We ran r2SCAN0 on rhombohedral CaSc2ZrO6 (R3) (+3.6% shear strain between [11-20] and [0001]) and found that its calculated band gap is 7.21 eV. As measured, La2O2Te (I4/mmm) has a = 4.123, c = 13.096 Å (X-ray diffraction). We ran r2SCAN on tetragonal lanthanum oxytelluride (La2O2Te) (I4/mmm) and found that its lattice parameter along the a axis is 4.128 angstrom, its c-axis length is 13.14 angstrom, its mass per unit volume is 6.486 g/cm^3, its average distance from each atom to its closest neighbor is 2.626 angstrom, its minimum first-shell distance around Te is 3.591 angstrom and its maximum distance from Te to its first-shell neighbors is 4.481 angstrom.